Calculated properties

Calculations on ZnSiO3 in Pm-3m with DFT-LDA yield a volume per atom of 8.5 Å³/atom. Measurements on ZnSiO3 (C2/c) find a volume of 11.05 Å³/atom (diffraction). Calculations on Au2Ba4AsP in P2/m with r2SCAN meta-GGA (remark: doubtful) yield a me* of 0.32 m₀. Calculations on In2Al2PAs3 in P3m1 with rev-vdW-DF2 yield a volume per atom of 25.3 Å³/atom. With HSE06 hybrid DFT, we obtain for In2AlGaSe4 in I-42m a B0 of 31 GPa.